Calculated properties

the Ti-Zn-Cd compound Ti₃Zn₂Cd (Cmmm) was studied in LDA, where its density of states within about 0.2 eV of the Fermi level equals 1.283 states/eV per atom and its largest spin moment on one atom equals 0.000 μB.
Within MS2, MoGe2C3 (P3m1) (on the lattice of MoSi2C3) is found to have a density of states within about 0.2 eV of the Fermi level of 0.185 states/eV per atom.
Within r²SCAN+D3(BJ)-ATM, LuGa2Ge2 (I4/mmm) (on the lattice of LaGa2Ge2) is found to have a density of states within about 0.2 eV of the Fermi level of 0.353 states/eV per atom.
Within AM05, Ti5Ru (Cmmm) is found to have a density of states within about 0.2 eV of the Fermi level of 1.278 states/eV per atom.
Within WC, CHfNZr (Pmma) is found to have a density of states within about 0.2 eV of the Fermi level of 0.410 states/eV per atom.
Within r²SCAN, I₂SSr₄Te (P2/m) is found to have a density of states within about 0.2 eV of the Fermi level of 0.459 states/eV per atom.
the V-Nb compound VNb₄ (R3̄m) (with the lattice vectors of VMo₄) was studied in BLYP, where its density of states within about 0.2 eV of the Fermi level equals 1.515 states/eV per atom.
Within r²SCAN, C₄MoSiTi₂ (P3m1) is found to have a density of states within about 0.2 eV of the Fermi level of 0.268 states/eV per atom.
Within HSE06, the Rh-In compound RhIn₂ (Cmc2₁) (uniaxial [001] strain of +1.5%) is found to have a density of states within about 0.2 eV of the Fermi level of 0.275 states/eV per atom, an energy relative to the unstrained cell of 0.952 meV/atom and a uniaxial stress, positive in tension of 0.976 GPa.
Within PBEsol, AsLa₂Te (P4/mmm) (with the lattice vectors of La₂AsSe) is found to have a density of states within about 0.2 eV of the Fermi level of 0.371 states/eV per atom and a mean Fermi velocity of 7.047 10⁵ m/s.
Within MGGAC, ordered Mg₀.₅Cd₁.₅Pd (P6/mmm) (with the lattice vectors of MgPd₂Zn₃) is found to have a density of states within about 0.2 eV of the Fermi level of 0.319 states/eV per atom.
In experiments on Ti3Cu4 (I4/mmm), the ordered moment is 0.17 μB (single crystal, for Ti, 5 K, single-crystal neutron diffraction). Within WC, Ti3Cu4 (I4/mmm) is found to have a density of states within about 0.2 eV of the Fermi level of 0.533 states/eV per atom, a spin polarisation near the Fermi level of 2.42 % and a largest spin moment on one atom of 0.249 μB.
the Ni-Cu compound NiCu₃ (Pmmm) was studied in PBEsol, where its density of states within about 0.2 eV of the Fermi level equals 0.524 states/eV per atom and its mean Fermi velocity equals 4.735 10⁵ m/s.
C₂Hf₃N₂Ta (Cmmm) was studied in PBEsol, where its density of states within about 0.2 eV of the Fermi level equals 0.274 states/eV per atom, its shear modulus (Hill average) equals 196.4 GPa, its Young's modulus (Hill average) equals 479.7 GPa, its Poisson's ratio (Hill average) equals 0.221, its longitudinal speed of sound in a polycrystal equals 6.289 km/s and its transverse speed of sound in a polycrystal equals 3.764 km/s.
Measurements on Fe3N (P6322) find an ordered moment of 2.2 μB (powder, for Fe, 4.2 K, time-of-flight neutron diffraction). Within PBEsol+SOC, Fe3N (P6322) is found to have a density of states within about 0.2 eV of the Fermi level of 0.796 states/eV per atom, a largest spin moment on one atom of 2.070 μB and a largest orbital moment on one atom, in size of 0.044 μB.
copper iron selenide (CuFeSe₂) (P4̄m2) was studied in LDA+SOC (remark: not the ground state), where its density of states within about 0.2 eV of the Fermi level equals 0.996 states/eV per atom, its largest spin moment on one atom equals 2.618 μB and its largest orbital moment on one atom, in size equals 0.080 μB.
Si2CGe (Fmm2) (-2.4% uniaxial strain along [001]) was studied in PBEsol, where its density of states within about 0.2 eV of the Fermi level equals 0.058 states/eV per atom, its energy relative to the unstrained cell equals 4.667 meV/atom and its uniaxial stress, positive in tension equals -3.778 GPa.
Within r²SCAN, the barium lanthanum gold arsenide BaLaAu₂As₂ (P3̄m1) (with the lattice vectors of BaLaNi₂As₂) is found to have a density of states within about 0.2 eV of the Fermi level of 0.317 states/eV per atom, a Drude plasma energy (mean over directions) of 2.700 eV, a Drude plasma energy (in the basal plane) of 3.227 eV, a resistivity times mean free path, ρλ (mean over directions) of 32.51 10⁻¹⁶ Ω m² and a resistivity times mean free path, ρλ (in the basal plane) of 22.95 10⁻¹⁶ Ω m².
Within LDA, S₄Se₂V₃ (P3m1) is found to have a density of states within about 0.2 eV of the Fermi level of 0.766 states/eV per atom, a spin polarisation near the Fermi level of 6.64 % and a largest spin moment on one atom of 0.465 μB.
the V-Au compound VAu₃ (P4/mmm) was studied in HISS (remark: not the ground state; doubtful), where its density of states within about 0.2 eV of the Fermi level equals 0.475 states/eV per atom and its mean Fermi velocity equals 5.928 10⁵ m/s.
the Co-Cu-Al compound CoCuAl₂ (Pmc2₁) was studied in r²SCAN, where its density of states within about 0.2 eV of the Fermi level equals 0.395 states/eV per atom.
Within BLYP, La2PtAuZn4 (Amm2) is found to have a density of states within about 0.2 eV of the Fermi level of 0.640 states/eV per atom.
Within HSE06, the zirconium vanadium tungsten nitride ZrVW₂N₂ (Amm2) (with the lattice vectors of ZrTiW₂N₂) is found to have a density of states within about 0.2 eV of the Fermi level of 0.453 states/eV per atom.
the Ti-Nb-Mo compound TiNb₂Mo₃ (Cmmm) was studied in mBEEF, where its density of states within about 0.2 eV of the Fermi level equals 0.996 states/eV per atom.